First-principles data

Q: What does PET-OMat-S (machine-learned potential) give for AgAu7 [Fm-3m]?
A: The V/N is 17.9 Å³/atom.

Q: What does r²SCAN+D3(BJ) give for 2H-tungsten diselenide?
A: The lowest zone-centre optic mode frequency (negative when imaginary) is 22.49 1/cm and the average ε∞ is 11.82.

Task: estimate the PBEsol result for CoNiSi4 [P4/mmm].
Answer: heat of formation -0.56 eV/atom

When AgInO2 (3-layer polytype, R-3m) is measured, the band gap is 2.1 eV (powder, diffuse reflectance).
Task: estimate the GW (G₀W₀@PBE) result for 2H-silver indium oxide [P63/mmc].
Answer: calculated band gap Eg 1.50 eV

Q: What does PBE give for the barium strontium hafnium oxide BaSrHf2O6 [P4/mmm] (uniaxially strained by +2% along [110]) (remark: doubtful: the cells may differ in a second way, such as a distortion that only some of them made, so their differences needn't come from the stated change)?
A: The V/N is 14.7 Å³/atom.

Q: What does LAK give for the zirconium nickel telluride Zr6NiTe2 [P-62m] (biaxially strained by +3.6% in the (0001) plane)?
A: The density of states within about 0.2 eV of the Fermi energy is 0.635 states/eV per atom.

Q: What does HSE06 give for Sr2PtTeO6 [I4/m] (on the lattice of Sr2NiTeO6)?
A: The calculated band gap Eg is 0.22 eV.

Task: estimate the TPSS result for the lithium tantalum niobium oxide Li2TaNbO6 [R-3].
Answer: calculated direct band gap 2.950 eV

Q: What does GLLB-SC give for rhombohedral barium titanate (biaxially strained by -1.5% in the (0001) plane) (remark: doubtful: the result may have an error that comes from the set-up or the analysis)?
A: The harmonic average of the effective mass of holes over crystal directions is 1.255 mₑ.

Task: estimate the PBEsol result for indium vanadate [I41/a].
Answer: low-frequency dielectric constant 21.2

Q: What does r2SCAN give for the magnesium zinc mercury selenide MgZn2HgSe4 [Pmm2]?
A: The calculated band gap Eg is 1.23 eV.

Q: What does GFN1-xTB (tight binding) give for WMoS2Se2 [Cm] (+0.5% biaxial strain in the (100) plane)?
A: The ΔE vs. the undeformed cell is 0.548 meV atom⁻¹ and the average in-plane stress (tensile positive) is 0.960 GPa.

Task: estimate the AM05 result for the barium strontium copper oxide BaSrCuO3 [Imm2] (biaxially strained by +2% in the (001) plane).
Answer: calculated band gap Eg 0.00 eV

Q: What does PBE+U give for FeNiTi2O6 [R3]?
A: The magnetization M is 0.00 Bohr magnetons per atom.

Task: estimate the PBEsol result for HfAgSn [P-62m].
Answer: V/N 20.1 Å³/atom

Task: estimate the MACE-MPA-0 (machine-learned potential) result for the tantalum niobium nitride TaNb4N5 [P-6m2].
Answer: bulk modulus B 406 GPa

Q: What does PBE give for intermetallic Ta3NbRu4 [I4/mmm] (+3.6% [001] uniaxial strain, lateral dimensions fixed)?
A: The nearest-neighbor distance averaged over all atoms is 2.757 Å, the minimum first-shell coordination distance d_min of Ru is 2.715 Å and the maximum distance from Ru to its first-shell neighbors is 3.286 Å.

Q: What does r2SCAN give for intermetallic TaW6 [C2/m] (biaxially strained by -2.4% in the (001) plane) (remark: doubtful: the k-mesh, or the interpolation on it, may be too coarse)?
A: The density of states within about 0.2 eV of the Fermi energy is 0.373 states/eV per atom.

Task: estimate the PBE result for the titanium nickel silicide Ti3NiSi4 [Pmc21].
Answer: V/N 14.4 Å³/atom

Task: estimate the PBEsol result for the zirconium vanadium ruthenium silicide Zr2VRu3Si3 [Amm2].
Answer: a-axis length 3.631 Å, b 11.11 Å, c lattice constant 6.621 Å, ρ_calc 7.722 g/cm³, nearest-neighbor distance averaged over all atoms 2.505 Å and minimum first-shell coordination distance d_min of Si 2.377 Å

Q: What does LDA (VWN) give for a 2D sheet of tungsten niobium telluride WNbTe4?
A: The density of states within about 0.2 eV of the Fermi energy is 0.718 states/eV per atom.

Q: What does PET-OMat-S (machine-learned potential) give for Co2GaAl [P4/mmm] (+2% uniaxial strain along [110])?
A: The lowest zone-centre optic mode frequency (negative when imaginary) is 174.2 1/cm.

Q: What does PBEsol give for intermetallic RhCd [P63/mmc]?
A: The density of states within about 0.2 eV of the Fermi energy is 0.771 states/eV per atom, the average vF is 4.940 10⁵ m/s, the isotropically averaged Drude plasma energy is 6.030 eV, the bare in-plane plasma frequency ωp,ab is 3.833 eV, the Drude plasma energy ħω_p along the c axis is 8.928 eV and the ⟨ρλ⟩ (orientational average) is 9.085 10⁻¹⁶ Ω m².

Task: estimate the PBEsol result for B2AsSb [Pmm2].
Answer: calculated direct band gap 0.575 eV